Simulation summary

According to HSE06, VCrGe2O8 (Imm2) has a maximum spin magnetic moment on a single atom of 2.535 Bohr magnetons and an alloy formation enthalpy from the I41md parent compounds CrGeO4 and VGeO4 of 12.54 meV atom⁻¹. At the AM05 level, NiWO4 (P2/c) (remark: not the ground state) shows a maximum spin magnetic moment on a single atom of 1.490 Bohr magnetons. Experimentally, NiWO4 (P2/c) has an ordered moment of 2.25 μB (for Ni, by neutron diffraction, on a single crystal). According to HSE06, VO2 (Cmcm) has a maximum spin magnetic moment on a single atom of 1.598 Bohr magnetons. According to GAM, P substituting for S (site 2 of 5) in MgCd4S5 (Cm) (1 in 15) has a maximum spin magnetic moment on a single atom of 0.305 Bohr magnetons. According to r2SCAN, the (101) Mn3Fe4 surface (I4/mmm) (t_film = 8.2 Å) (remark: doubtful: the cells may differ in a second way, such as a distortion that only some of them made, so their differences needn't come from the stated change) has a maximum spin magnetic moment on a single atom of 4.079 Bohr magnetons. At the r2SCAN level, Rb2MnSe2 (Ibam) (remark: not the ground state) shows a maximum spin magnetic moment on a single atom of 4.443 Bohr magnetons. At the vdW-DF level, Ni2GeO4 (Fd-3m) shows a maximum spin magnetic moment on a single atom of 1.574 Bohr magnetons. As measured, it has an ordered moment of 2.2 μB (spinel, for Ni, neutron diffraction). At the HSE06 level, BaV2F6 (P-31m) (remark: not the ground state) shows a maximum spin magnetic moment on a single atom of 2.457 Bohr magnetons. At the HSE06 level, Re substituting for Ag in delafossite AgInO2 (R-3m) (1 in 7) (remark: doubtful: differences from other cells or methods may come from unequal k-meshes, smearings or other settings) shows a maximum spin magnetic moment on a single atom of 2.324 Bohr magnetons. At the RS-DDH level, the point defect Se(Br) in Y2O2BrI (P4mm) (1 in every 4 substituted) (remark: doubtful: differences from other cells or methods may come from unequal k-meshes, smearings or other settings) shows a maximum spin magnetic moment on a single atom of 0.743 Bohr magnetons. At the PBEsol level, the (110) Sc5IrIn4 surface (P4/mmm) (t_film = 8.9 Å) (remark: doubtful: a missing or small moment may come from starting with too little spin, or none) shows a maximum spin magnetic moment on a single atom of 0.087 Bohr magnetons. According to r2SCAN, the (101) RbMnP surface (P4/nmm) (t_film = 14.5 Å) has a maximum spin magnetic moment on a single atom of 2.997 Bohr magnetons. According to vdW-DF2, cotunnite-type EuCl2 has a maximum spin magnetic moment on a single atom of 6.663 Bohr magnetons. According to AM05, the (010) surface of Cs2K2OsO4 (C2/m) (12.8 Å film) has a maximum spin magnetic moment on a single atom of 1.231 Bohr magnetons. At the PBEsol level, Er2Si2O7 (C2/m) shows a maximum spin magnetic moment on a single atom of 2.882 Bohr magnetons. Measurements on Er2Si2O7 (C2/m) find an ordered moment of 6.61 μB (for Er, at 0.32 K, by neutron diffraction, on a powder). According to PBEsol+U, Ba2MnAs2O8 (P-1) has a maximum spin magnetic moment on a single atom of 4.623 Bohr magnetons.